We ran r²SCAN on ZnSc8Hf6N15 (R3m) and found that its density is 8.19 g/cm³, its energy above competing phases is 32 meV/atom, its cohesive energy is 6.79 eV/atom and its states at Fermi level is 0.18 per eV per atom.

When BaMgPt2O6 (C2221) is calculated with HSE06, the lattice thermal conductivity along a at 300 K by the Boltzmann equation in HSE06 is 16.81 W/(m K), the lattice thermal conductivity along b at 300 K by the Boltzmann equation in HSE06 is 18.37 W/(m K), the lattice thermal conductivity along c at 300 K by the Boltzmann equation in HSE06 is 3.87 W/(m K), the free path beyond which half of the heat is carried at 300 K by the Boltzmann equation in HSE06 is 37.9 nm, the mean lattice thermal conductivity with one isotope of each element at 300 K by the Boltzmann equation in HSE06 is 13.23 W/(m K) and the share of the heat-carrying phonons' scattering that is by four-phonon collisions at 300 K by the Boltzmann equation in HSE06 is 6.2 %.

When the (102) surface of YCu2Si2 (I4/mmm) is calculated with r²SCAN, the surface energy is 1.59 J/m².

When SrVF5 (P21/c) is calculated with r2SCAN+U, the shear modulus is 31 GPa and the Young's modulus is 79 GPa.

We ran PBEsol, with HSE06's band energies on CuAu-ordered copper aluminum selenide (carriers: electrons) and found that its acoustic phonons' share of the electrons' resistance, to the nearest 5% is 5 % and its electrons' density-of-states mass on HSE06's bands is 0.17 mₑ.

We ran r²SCAN on Hf3Zr2NbN6 (C2/m) and found that its bulk modulus is 276 GPa.

When LuB3O6 (Cc) is calculated with HSE06, the calculated band gap is 7.24 eV.

When CaDy3CrMn3B16 (Pm) (double counting: fixed, bands: r2scan, kelvin: 600) is calculated with r2SCAN+DMFT at 600 K with a fixed double counting, the resistivity's change with a tenth of the assumed scattering rate is 38 % and the paramagnet's electronic thermal conductivity at 600 K by DMFT is 3.9 W/(m K).

We ran r2SCAN+rVV10 on Tl2SiTe3 (P21/c) and found that its net magnetic moment is 0.00 μB per atom.

When Na2Li10Sn3Sb (P4/mmm) is calculated with r²SCAN, the formation energy is -0.45 eV per atom.

We ran HSE06 on HgGaAlSiAs4 (I-4) and found that its calculated least direct gap is 1.41 eV, its calculated band gap with spin-orbit coupling is 1.31 eV, its density is 5.55 g/cm³ and its energy above competing phases is 14 meV/atom.

We ran r2SCAN+U on Ba2NiTeO6 (R-3m) and found that its largest atomic moment is 1.68 μB, its magnetisation is 0.00 T and its lead of parallel spins over the best other order is -13 meV per magnetic atom.

When Li4Cd2P2Se (P-3m1) is calculated with Meep, on r2SCAN+D4 with the gap of HSE06, the wire-grid extinction ratio at 248 nm is 42.1 dB and the wire-grid transmittance at 248 nm is 38 %.

We ran r²SCAN on a (311)-oriented TlBa2NbO6 surface (Fm-3m) and found that its surface energy is 1.02 J/m².

When Li2CuO2 (Immm) (temperature: 300) is calculated with Boltzmann equation in PET-MAD, on a structure that the potential relaxed and DFT didn't, the free path beyond which half of the heat is carried at 300 K by the Boltzmann equation in a learned potential is 26.1 nm, the lattice thermal conductivity along a at 300 K by the Boltzmann equation in a learned potential is 12.52 W/(m K), the lattice thermal conductivity along b at 300 K by the Boltzmann equation in a learned potential is 20.87 W/(m K) and the lattice thermal conductivity along c at 300 K by the Boltzmann equation in a learned potential is 13.40 W/(m K).

We ran r2SCAN+U on the (110) surface of Lu2Mn2O7 (Fd-3m) (remark: may be polar) and found that its surface energy is 1.70 J/m².

When Li3InP2 (Cmce) is calculated with HSE06, the calculated least direct gap is 1.92 eV, the calculated band gap with spin-orbit coupling is 1.90 eV, the density is 3.03 g/cm³ and the energy above competing phases is 9 meV/atom. In experiments on Li3InP2 (I41/acd), the band gap is 1.99 eV (powder, UV-Vis reflectance).

When a (010)-oriented BePO2N surface (Cm) is calculated with r²SCAN, the ionization potential is 6.71 eV.

When Mg2NbO2F3 (Pm) (temperature: 300) is calculated with Boltzmann equation in PET-MAD, on a structure that the potential relaxed and DFT didn't, the mean lattice thermal conductivity at 300 K by the Boltzmann equation in a learned potential is 10.09 W/(m K), the lattice thermal conductivity in its best direction at 300 K by the Boltzmann equation in a learned potential is 19.50 W/(m K), the lattice thermal conductivity in its worst direction at 300 K by the Boltzmann equation in a learned potential is 3.23 W/(m K), the ratio of the best direction's lattice thermal conductivity to the worst's at 300 K by the Boltzmann equation in a learned potential is 6.04, the mean lattice thermal conductivity with one isotope of each element at 300 K by the Boltzmann equation in a learned potential is 10.19 W/(m K) and the mean width of the phonons, as a share of their frequency, at 300 K by the Boltzmann equation in a learned potential is 1.20 %.

When a (100)-oriented Zn3BeSe4 surface (P-43m) is calculated with r2SCAN+rVV10, the surface energy is 0.80 J/m².

We ran PBEsol on Sc3CoC4 (Immm) and found that its shear modulus is 132 GPa and its Young's modulus is 324 GPa.

When In2SbP (I-42d) is calculated with phonons at Γ and the response to a field (r2SCAN+rVV10), the static permittivity, as AMSET was given it is 15.1 and the polar phonon's effective energy is 32 meV.

We ran r²SCAN on Fe5Te4 (P4mm) and found that its net magnetic moment is 0.00 μB per atom.

When a (001)-oriented Al2SiO5 surface (I41/amd) is calculated with r²SCAN (remark: may be polar), the surface energy is 3.85 J/m².